Computed values

Formula; Space group; Method; Remark; Bulk over shear modulus; Longitudinal sound speed [km/s]; Transverse sound speed [km/s]; Mean sound speed [km/s]; Debye temperature [K]; Minimum lattice thermal conductivity [W/(m K)]; lab value
Ir2V5Ti; P-4m2; r2SCAN; metallic, and in good metals electrons carry most of the heat; 2.00; 6.24; 3.42; 3.81; 473; 1.3; -
AlInSr; C2/m; r2SCAN; metallic, and in good metals electrons carry most of the heat; 1.47; 4.24; 2.53; 2.80; 276; 0.57; -
Ni3Mn3AsP2; P-62m; r2SCAN; metallic, and in good metals electrons carry most of the heat; 2.01; 5.56; 3.04; 3.39; 434; 1.2; -
Rh3S8; R-3; r2SCAN; metallic, and in good metals electrons carry most of the heat; 1.67; 6.16; 3.55; 3.94; 459; 1.1; -
BiMg5; Pmmn; r2SCAN; metallic, and in good metals electrons carry most of the heat; 2.56; 4.03; 2.04; 2.29; 237; 0.55; -
Cd3Te2S; P3m1; r2SCAN+rVV10; -; 3.35; 3.44; 1.59; 1.79; 170; 0.37; -
Ti3RhC2; P63/mmc; r2SCAN; metallic, and in good metals electrons carry most of the heat; 2.30; 7.43; 3.90; 4.36; 569; 1.6; -
Zn9Mn3(PO4)8; P-1; r2SCAN+U; -; 2.66; 5.56; 2.79; 3.13; 400; 1.1; -
Cu3Cr4(PO4)6; P-1; r2SCAN+U; -; 2.18; 7.61; 4.06; 4.54; 613; 1.8; -
GaAgYLa; F-43m; r2SCAN; metallic, and in good metals electrons carry most of the heat; 2.48; 3.83; 1.96; 2.20; 222; 0.50; -
YOF; Fddd; r2SCAN; -; 2.29; 6.69; 3.52; 3.93; 481; 1.3; -
BaTiP2O8; C2/m; r2SCAN; -; 1.52; 5.91; 3.50; 3.87; 480; 1.2; -
ZrMnBa2S5; Cmc21; r2SCAN+rVV10; -; 1.91; 4.44; 2.47; 2.75; 280; 0.61; -
InZn2Rh4V; P4/mmm; r2SCAN; metallic, and in good metals electrons carry most of the heat; 2.84; 5.37; 2.63; 2.95; 363; 1.0; -
Pt4Er3; R-3; r2SCAN; metallic, and in good metals electrons carry most of the heat; 3.82; 3.38; 1.49; 1.68; 185; 0.48; -
BaB4Se7; Pmn21; r2SCAN; -; 1.31; 4.70; 2.89; 3.19; 351; 0.79; -
Ba2MgAu6Si; R-3m; r2SCAN; metallic, and in good metals electrons carry most of the heat; 3.32; 3.04; 1.41; 1.58; 163; 0.39; -
Sr2Cu3GaGe4; P-4m2; r2SCAN; metallic, and in good metals electrons carry most of the heat; 2.09; 4.42; 2.39; 2.67; 298; 0.72; -
ZnAlCrS4; Imma; r2SCAN; -; 1.91; 6.68; 3.71; 4.13; 470; 1.1; -
Sc2CoIr; P4/mmm; r2SCAN; metallic, and in good metals electrons carry most of the heat; 1.86; 5.23; 2.93; 3.26; 384; 0.97; -
AgCu5; Pmmm; r2SCAN; metallic, and in good metals electrons carry most of the heat; 3.16; 4.70; 2.22; 2.49; 320; 0.94; -
BaLaZnRuO6; P1; r2SCAN; -; 2.57; 5.73; 2.90; 3.25; 414; 1.2; -
Sr3Ge2Si2; Immm; r2SCAN; metallic, and in good metals electrons carry most of the heat; 1.44; 4.66; 2.80; 3.10; 310; 0.65; -
ZnRu2Mg; P4mm; r2SCAN; metallic, and in good metals electrons carry most of the heat; 1.66; 5.37; 3.10; 3.45; 421; 1.1; -
CoMnGe; P-62m; r2SCAN; metallic, and in good metals electrons carry most of the heat; 1.76; 5.52; 3.14; 3.49; 446; 1.2; -
Cr3Ni2Rh3; Immm; r2SCAN; metallic, and in good metals electrons carry most of the heat; 1.82; 5.99; 3.37; 3.75; 478; 1.3; -
Mn3Cs2S4; Ibam; r2SCAN+rVV10; -; 1.65; 3.82; 2.21; 2.46; 248; 0.53; -
GaZn2AuSr; I4mm; r2SCAN; metallic, and in good metals electrons carry most of the heat; 2.89; 3.57; 1.74; 1.95; 212; 0.52; -
SnV3C; Cmcm; r2SCAN; metallic, and in good metals electrons carry most of the heat; 1.62; 6.04; 3.52; 3.90; 485; 1.3; -
TiVAs2; P-3m1; r2SCAN; metallic, and in good metals electrons carry most of the heat; 1.62; 5.71; 3.32; 3.68; 424; 1.0; -
B20 CoGe; -; r2SCAN; metallic, and in good metals electrons carry most of the heat; 1.83; 5.41; 3.04; 3.38; 439; 1.2; Debye temperature 403 K (calorimetric, T^3 term of the low-temperature heat capacity)
ErHCl; R-3m; r2SCAN+rVV10; metallic, and in good metals electrons carry most of the heat; 1.90; 3.21; 1.78; 1.99; 228; 0.56; -